Compound	Symmetry	Case	Theory	Remark	Result	measured
cubic perovskite strontium metasilicate	-	Er atom occupying a Sr lattice site (Er_Sr), 12.5% Er	DFT (r2SCAN)	doubtful	cell spin magnetic moment 2.518 μ_B; max. atomic spin moment m_s 2.509 μ_B	-
RuNi2Cu	R3m	(11-20)-oriented surface, 5.1 Å film	DFT (r2SCAN)	-	near-Fermi-level density of states (DOS, window half-width ≈ 0.2 eV) 0.954 states/eV per atom; near-E_F spin polarization -25.22 %; max. atomic spin moment m_s 1.435 μ_B	-
LiLuS2	I41/amd	-	PET-OMAD-S (machine-learned potential)	-	V/N 18.8 Å³ per atom	-
FeGe2	I4/mcm	Mn substituting for Fe, 1 in 8	r2SCAN+rVV10	-	near-Fermi-level density of states (DOS, window half-width ≈ 0.4 eV) 0.399 states/eV per atom; near-E_F spin polarization -2.95 %; cell spin magnetic moment 13.97 μ_B; max. atomic spin moment m_s 2.486 μ_B	-
VAu	P4/nmm	neutral Au-on-vanadium antisite defect (Au_V), 32-atom cell	DFT (r2SCAN)	-	near-Fermi-level density of states (DOS, window half-width ≈ 0.4 eV) 0.953 states/eV per atom	-
Zn2BiSbN4	Pmn21	-	mBJ	-	hole effective mass (harmonic mean over directions) 0.838 m₀	-
SrSnO3	Imma	Ru substituting for Sn, 1 in 6	hybrid DFT (HSE06)	doubtful	calculated largest gap near E_F 1.953 eV	undoped SrSnO3 (Pnma): band gap 4.1 eV
beta-HfMo2O8	C2/c	-	DFT (r2SCAN)	-	calculated largest gap near E_F 3.320 eV; calculated energy gap between occupied and unoccupied states 3.320 eV	-
V2CrGaO6	R3	neutral interstitial vanadium, 40-atom cell	hybrid DFT (HSE06)	doubtful	calculated largest gap near E_F 0.564 eV	-
RuIr7	Fm-3m	-	DFT-PBEsol	-	near-Fermi-level density of states (DOS, window half-width ≈ 0.4 eV) 0.935 states/eV per atom	-
Cu3AsS4	P-43m	Fe substituting for Cu, 1 in 12	DFT (r2SCAN)	-	a 5.280 Å; mean distance between the dopant and its 4 nearest neighbours 2.260 Å; relative change in mean atomic volume 1.160 %	-
K2PuCl6	C2/m	S atom occupying a Cl lattice site (S_Cl) (2-fold site), 1 in 24	hybrid DFT (HSE06)	doubtful	calculated largest gap near E_F 2.219 eV	-
InGa3TeSe3	P3m1	-	DSH	-	calculated largest gap near E_F 1.580 eV; calculated energy gap between occupied and unoccupied states 1.580 eV	-
TiCoPtAl	R3m	neutral Ti vacancy (V_Ti), 32-atom cell	PBEsol+DMFT	-	maximum PM-phase persistent d-shell moment 1.103 μ_B; maximum short-time (τ = 0) d-shell moment 1.629 μ_B	-
Pb2SSe	P4/nmm	(100)-oriented surface, 13.0 Å film	TASK	-	electron affinity (EA) 2.58 eV	-
Rb2BaCd2S4	C2/m	-	WC	doubtful: it includes the strain energy of another functional's geometry	heat of formation -1.17 eV atom⁻¹	-
Pb6S4SeTe	Cm	neutral Pb vacancy (V_Pb) (next to 5 S), 36-atom cell	hybrid DFT (HSE06)	-	calculated largest gap near E_F 1.215 eV; calculated energy gap between occupied and unoccupied states 0.000 eV	-
Ti2NiAl3	P63/mmc	(10-10)-oriented surface, 4.4 Å film	DFT (LDA)	doubtful: it includes the strain energy of another functional's geometry	surface energy γ 2.00 J/m²	-
W8Mo	I4/mmm	neutral W vacancy (next to 2 Mo and 6 W), 27-atom cell, W-rich	DFT-PBEsol	doubtful	ΔE_f 3.48 eV	-
FeSi2	Fm-3m	(110) surface, 7.6 Å film	DFT-PBEsol	-	work function 4.87 eV	FeSi2 (Cmce): work function 4.7 eV (film, ultraviolet photoelectron spectroscopy)
CaMgCu	P4/nmm	(100)-oriented surface, 4.2 Å film	r2SCAN+D3(BJ)	-	surface energy γ 0.87 J/m²	-
LaIr2Ga2	I4/mmm	Sn substituting for Ga, 1 in 10	DFT (r2SCAN)	-	a 4.317 Å; unit-cell parameter c 10.29 Å; mean distance between the dopant and its 5 nearest neighbours 2.628 Å; relative change in mean atomic volume 1.802 %	-
Sn4Si9C	Cm	-	DFT (LDA)	-	calculated band gap E_g 0.00 eV	-
VNi2Ga	I4/mmm	Nb substituting for V, 1 in 8	hybrid DFT (HSE06)	-	near-Fermi-level density of states (DOS, window half-width ≈ 0.4 eV) 0.482 states/eV per atom	-
AgCuF6	R-3	(11-20)-oriented surface, 13.1 Å film	DFT-PBEsol	-	net spin moment 0.01 Bohr magnetons per atom	-
Ti8Sn	I4/mmm	neutral Sn-on-Ti antisite (next to 2 Sn and 10 Ti), 27-atom cell	DFT-PBEsol	-	near-Fermi-level density of states (DOS, window half-width ≈ 0.4 eV) 1.240 states/eV per atom	-
Ge6SnSe8	-	neutral Ge vacancy (V_Ge) in a sheet, 30-atom cell, from the pure elements	DFT (LDA)	doubtful: it includes the strain energy of another functional's geometry	ΔE_f 1.01 eV	-
NbFeGe	Pnma	-	hybrid DFT (HSE06)	-	near-Fermi-level density of states (DOS, window half-width ≈ 0.4 eV) 0.430 states/eV per atom	-
K5HBr4	I4/mmm	(110)-oriented surface, 13.0 Å film	hybrid DFT (HSE06)	-	calculated band gap E_g 4.05 eV	-
Ba2AuO2F	R-3m	-	hybrid DFT (HSE06)	-	Hill shear modulus 11.87 GPa; aggregate Young's modulus Y (VRH) 32.80 GPa; stiffness matrix element C11 75.00 GPa; stiffness matrix element C12 52.46 GPa; stiffness matrix element C13 34.10 GPa; stiffness matrix element C33 48.91 GPa	-
W3Mo3Al2	R32	-	DFT-PBEsol	-	V/N 15.0 Å³ per atom	-
Zn8SSe7	P1	neutral Se vacancy (V_Se) (site 1 of 5), 32-atom cell	DFT (r2SCAN)	-	mean outward NN displacement Δr around the defect -0.269 Å; maximum host-atom displacement 0.736 Å	-